| crystal | space group | system | experiment | theory | result |
|---|---|---|---|---|---|
| AlTiRh$_{2}$ | I4/mmm | neutral vacant Ti site (Va$_\text{Ti}$) | - | r²SCAN | vacancy-induced change in total magnetic moment 0.00 μ_B |
| barium disilicate | Pnma | H interstitial (H$_\text{i}$) | - | derived from HSE06, and from the study of a defect (r2SCAN, against HSE06's band edges) | H⁺ formation energy at the hydrogen donor level 2.15 eV |
| NbTaTiC$_{3}$ | Imm2 | - | - | LDA | ρ 9.48 g/cm^3; E$_{hull}$ (compound itself excluded from the hull) 1 meV per atom; total density of states (TDOS) at E$_{F}$ 0.31 per eV per atom |
| Na2Nb4Mo2O17 | P321 | - | - | HSE06 | formation energy from the elements -2.43 eV per atom |
| Ca3Zr2O7 | Cmc21 | - | - | G0W0@r2SCAN (with r2SCAN's spin-orbit coupling added) | theoretical minimum direct band gap (G0W0+SOC) 6.45 eV; theoretical offset of the smallest direct gap above the band gap in G0W0 with SOC 0.11 eV |
| PbSi$_{31}$ | I$\bar{4}$3m | - | - | r²SCAN | modulus of rigidity 65 GPa; E-modulus 159 GPa |
| cobalt monophosphide | P2$_{1}$/c | - | - | r²SCAN | theoretical band gap 0.00 eV |
| PtV$_{2}$ | Cmcm | - | - | r²SCAN | ρ 11.69 g/cm^3; E$_{hull}$ (compound itself excluded from the hull) 127 meV per atom; cohesive energy E$_{c}$ 5.43 eV per atom; total density of states (TDOS) at E$_{F}$ 0.62 per eV per atom |
| CuAlGe2P4 | Pc | - | - | r²SCAN | cell volume per atom 19.4 Å³ per atom |
| SnMgCaSiP$_{4}$ | Pc | - | - | r²SCAN | ρ 2.88 g/cm^3; E$_{hull}$ (compound itself excluded from the hull) 74 meV per atom; cohesive energy E$_{c}$ 3.72 eV per atom |
| Ba$_{3}$Si$_{4}$Se | Pnma | - | - | HSE06 | theoretical band gap 1.83 eV |
| Zr$_{12}$Li$_{25}$CN$_{23}$ | P1 | - | - | r²SCAN | bulk modulus K 140 GPa |
| Ba$_{6}$BiAlB$_{6}$O$_{18}$ | R$\bar{3}$ | - | - | HSE06 | theoretical smallest direct band-gap energy E$_{g}$,dir 5.45 eV |
| RuSc$_{3}$Br$_{4}$ | Pnma | - | - | a learned potential, on a structure that the potential relaxed and DFT didn't | volume after relaxation with a machine-learning interatomic potential instead of DFT 25.42 Å³ per atom; MLIP formation energy (MLIP-relaxed structure, no DFT relaxation) -1.441 eV per atom; ML-potential decomposition energy (negative if stable, structure relaxed by the potential and not by DFT) 45 meV per atom |
| Hf$_{4}$Ge$_{6}$SbTe | Amm2 | - | - | r2SCAN+rVV10 | ρ 10.11 g/cm^3; E$_{hull}$ (compound itself excluded from the hull) 7 meV per atom; cohesive energy E$_{c}$ 5.29 eV per atom; total density of states (TDOS) at E$_{F}$ 0.24 per eV per atom |
| Zn$_{2}$CoTi | I4/mmm | - | - | r²SCAN | formation energy from the elements -0.13 eV per atom |
| MnZnTe$_{2}$ | R3m | - | MnZnTe2 (alloy, F-43m): optical gap = 2.0 eV (UV-vis-NIR absorption edge) | HSE06+D3 | theoretical smallest direct band-gap energy E$_{g}$,dir 2.35 eV; theoretical band gap in the presence of spin-orbit coupling 2.24 eV; ρ 5.37 g/cm^3 |
| Ru$_{22}$H$_{3}$ | P2$_{1}$/m | - | - | r²SCAN | net magnetic moment μ 0.00 μ_B/atom |
| Ni$_{8}$Sr$_{3}$CsGe$_{2}$As$_{6}$ | P4/mmm | - | - | r²SCAN | bulk modulus K 59 GPa |
| Pd$_{6}$Ge$_{2}$Bi | P$\bar{6}$2m | - | - | RPBE | E$_{ad}$ of H using RPBE -0.18 eV; CO adsorption energy (RPBE) -1.14 eV; RPBE-calculated ΔE$_{ads}$(H) − ΔE$_{ads}$(CO) 0.96 eV |
| Zr$_{5}$CN$_{4}$ | I4/m | element: N, hole: whole | - | r2SCAN, with a whole hole | first inflection point of the N K-edge with a full core hole 397.3 eV; N K-edge first-peak energy with a full core hole 400.3 eV; N K-edge XANES first-peak cross section (full core hole) 1.492 Mb; position of the most intense feature in the nitrogen K-edge spectrum calculated with a full 1s hole 400.3 eV |
| Zn$_{2}$NH$_{2}$F$_{3}$ | Pmn2$_{1}$ | - | - | r²SCAN | hole self-trapping energy 1.05 eV; hole polaron level depth (ε$_{pol}$ − E$_{VBM}$) 2.32 eV |
| Y4Hf4N7 | P-3m1 | - | - | r²SCAN | bulk modulus K 200 GPa |
| Mo$_{6}$Ti$_{12}$CsN$_{21}$ | P$\bar{3}$1m | - | - | r²SCAN | formation energy from the elements -1.30 eV per atom |